Computed values

Ca₆Ni₃PdRh₂ in Immm, orthorhombic was studied in GGA-PBEsol, where its volume equals 19.3 Å³ per atom. SrSn₂As₂ in R3̄m, rhombohedral was studied in r2SCAN meta-GGA, where its volume equals 28.0 Å³ per atom. In the lab, it shows a volume of 27.27 Å³/atom (diffraction). ZnS in Pmmn, orthorhombic was studied in Stillinger-Weber (force field), where its volume equals 23.6 Å³ per atom. Measurements on ZnS (8-layer polytype, P63mc) find a volume of 19.71 Å³/atom (diffraction). Within GGA-PBEsol, Cu2CdSiSe4 in Pmn21 (+3% uniaxial strain along [010]) is found to have a volume of 22.2 Å³ per atom. Within r2SCAN meta-GGA, RbReCl₆ in R3̄, rhombohedral (-1% equibiaxial strain in (101̄0)) is found to have a volume of 26.8 Å³ per atom. In₃BN₂P₂ in P4̄m2, tetragonal (-0.75% equibiaxial strain in (001)) was studied in HISS+SOC, where its volume equals 16.2 Å³ per atom. Ta₂AuMg in P4/mmm, tetragonal was studied in DFT-LDA, where its volume equals 17.2 Å³ per atom. BaSrAuSb in F4̄3m, cubic was studied in GGA-PBEsol, where its volume equals 31.4 Å³ per atom. Cs₂SeF₂Br₃Cl in Fmm2, orthorhombic was studied in r2SCAN meta-GGA, where its volume equals 32.2 Å³ per atom. Co2NiAl2 in R3m was studied in HSE06 hybrid DFT (remark: doubtful), where its volume equals 12.3 Å³ per atom. RhPdCuAl in F-43m was studied in mBEEF, where its volume equals 13.0 Å³ per atom. Within GGA-PBEsol, SrCaSn₃O₈ in Cm, monoclinic is found to have a volume of 14.3 Å³ per atom.